| Crystal | Space group | Case | observed | Theory | Volume [Å³ per atom] |
|---|---|---|---|---|---|
| CuFe | P-6m2 | - | - | GGA-PBE | 12.0 |
| Y2MnIrPb2 | P-4m2 | - | - | GGA-PBEsol | 22.8 |
| NbTaMo2 | Fm-3m | - | - | GGA-PBE | 16.8 |
| Mo1 W2 | No. 164 | - | - | GGA-PBEsol | 15.6 |
| C3 Ge1 O8 | No. 5 | - | - | MACE-MPA-0 (machine-learned potential) | 9.4 |
| In1 K1 Se2 | No. 122 | - | In1 K1 Se2 (C2/c): volume 31.17 Å³/atom (diffraction) | SevenNet-0 (machine-learned potential) | 33.8 |
| Hf1 O8 Ti3 | No. 12 | [001] axis strained uniaxially by +1.5% | - | GGA-PBE | 11.2 |
| Co1 Mg1 O2 | No. 31 | - | - | PET-OMat-S (machine-learned potential) | 12.3 |
| O6 Si2 Ti1 | No. 5 | - | - | GGA-PBEsol | 14.8 |
| FeZnSSe | Cm | - | - | GGA-PBE | 21.1 |
| As1 Ga4 P1 Sb2 | No. 40 | - | - | MACE-MPA-0 (machine-learned potential) | 25.6 |
| Mo1 Te8 W3 | No. 25 | - | - | MACE-MPA-0+D3(BJ) (machine-learned potential) | 24.7 |
| K2Zn6O7 | P42/mnm | +0.75% biaxial strain in the (100) plane | unstrained K2Zn6O7 (P42nm): volume 13.20 Å³/atom (diffraction) | GGA-PBEsol | 13.1 |
| B2 TlCl | - | - | volume 29.68 Å³/atom (diffraction) | GGA-PBE | 29.6 |
| AuGaCl4 | Cmmm | - | - | DFT-LDA | 21.9 |
| N6 Nb4 Ta1 V1 | No. 123 | P = 2.5 GPa | - | GGA-PBEsol | 10.1 |
| C11b NbSi2 | - | - | NbSi2 (P6222): volume 14.60 Å³/atom (diffraction) | GGA-PBE | 14.8 |
| Al9 Ba1 Mn2 | No. 15 | - | - | GGA-PBE | 19.3 |
| hcp Tc | No. 194 | - | volume 14.30 Å³/atom (diffraction) | GGA-PBE | 14.4 |
| Mn1 O2 | No. 102 | - | Mn1 O2 (P42/mnm): volume 9.25 Å³/atom (diffraction) | PET-OMat-S+D3(BJ) (machine-learned potential) | 9.6 |
| Co6 Nb1 Ti1 | No. 123 | [001] axis strained uniaxially by -1% | - | GGA-PBEsol | 11.2 |
| GaAl7N8 | P3m1 | at 4.5 GPa | - | GGA-PBE | 10.5 |
| Ba4 Nb2 O9 | No. 176 | +2.4% (0001) biaxial strain | - | PET-MAD-S 1.6 (machine-learned potential) | 18.1 |
| Hf1 O4 V1 | No. 26 | [001] axis strained uniaxially by -0.5% | - | DFT-LDA | 16.7 |